DFT results

At the MACE-MPA-0 (machine-learned potential) level, orthorhombic titanium dinitride (space group Pnnm) shows a cell volume per atom of 9 Å³ per atom.
At the hybrid DFT (HSE06) level, orthorhombic Ba$_{5}$ZnCd$_{5}$ (space group Amm2) (biaxially strained by -1% in the (001) plane) shows a DOS within ~0.4 eV of E$_{F}$ of 0.790 states/eV per atom, a strain energy of 0.783 meV/atom and a ⟨σ$_{∥}$⟩ (tension positive) of -0.352 GPa.
At the MS-B86bl level, orthorhombic FePt$_{2}$Pd (space group Pmmm) shows a DOS within ~0.2 eV of E$_{F}$ of 0.882 states/eV per atom, a mean Fermi velocity ⟨v$_{F}$⟩ of 3.844 10⁵ m/s, a DOS spin polarization near E$_{F}$ of -5.66 % and a largest local magnetic moment (spin contribution) of 3.281 μB.
At the hybrid DFT (HSE06) level, trigonal ZnHfN$_{2}$ (space group P3m1) shows a computed E$_{g}$^dir of 3.682 eV, a shear modulus (VRH average) of 95.80 GPa, a VRH Young's modulus of 247.7 GPa, a stiffness matrix element C11 of 381.4 GPa, a stiffness matrix element C12 of 136.6 GPa and a stiffness matrix element C13 of 93.04 GPa.
According to DFT (r2SCAN), tetragonal WRhNi$_{2}$ (space group P4/mmm) has a DOS within ~0.2 eV of E$_{F}$ of 1.277 states/eV per atom, a mean Fermi velocity ⟨v$_{F}$⟩ of 2.232 10⁵ m/s, a shear modulus (VRH average) of 90.86 GPa, a VRH Young's modulus of 245.8 GPa, a stiffness matrix element C11 of 401.0 GPa and a stiffness matrix element C12 of 222.0 GPa.
At the r²SCAN+D3(BJ) level, triclinic C$_{5}$H$_{13}$N$_{3}$O$_{3}$ (space group P$\bar{1}$) (biaxially strained by -1% in the (001) plane) shows a strain energy of 0.294 meV/atom and a ⟨σ$_{∥}$⟩ (tension positive) of -0.392 GPa.
According to DFT (r2SCAN), hexagonal lead monotelluride (space group P6$_{3}$mc) (in the HgTe lattice) has a hole conductivity effective mass (directional harmonic mean) of 0.327 mₑ. As measured, unstrained PbTe (rock salt, Fm-3m) has a hole mass of 0.2 m_e.
According to hybrid DFT (HSE06), hexagonal CaRh$_{3}$Si$_{2}$ (space group P6/mmm) has a cell volume per atom of 16 Å³ per atom.
At the DFT (r2SCAN) level, cubic MnIr$_{2}$Ge (space group Fm$\bar{3}$m) shows a crystallographic density D$_{x}$ of 15.11 g cm⁻³, an average nearest-neighbor distance of 2.634 Å, a lattice constant a of 6.083 Å and an average distance from the Mn site to its 8 nearest neighbors of 2.634 Å.
At the DFT-PBEsol level, cubic MgZr$_{3}$N$_{4}$ (space group Pm$\bar{3}$m) shows a bulk elastic modulus of 247 GPa.
At the DFT-PBEsol level, cubic PbNbF$_{6}$ (space group Fm$\bar{3}$m) (remark: doubtful: the average over energy may be far from the value at the Fermi level itself, and can even change the other way) shows a DOS within ~0.2 eV of E$_{F}$ of 1.839 states/eV per atom.
According to LDA (VWN), fcc copper has a computed band gap E$_{g}$ of 0.0 eV. As measured, it has a band gap of 0 eV (a metal, no gap).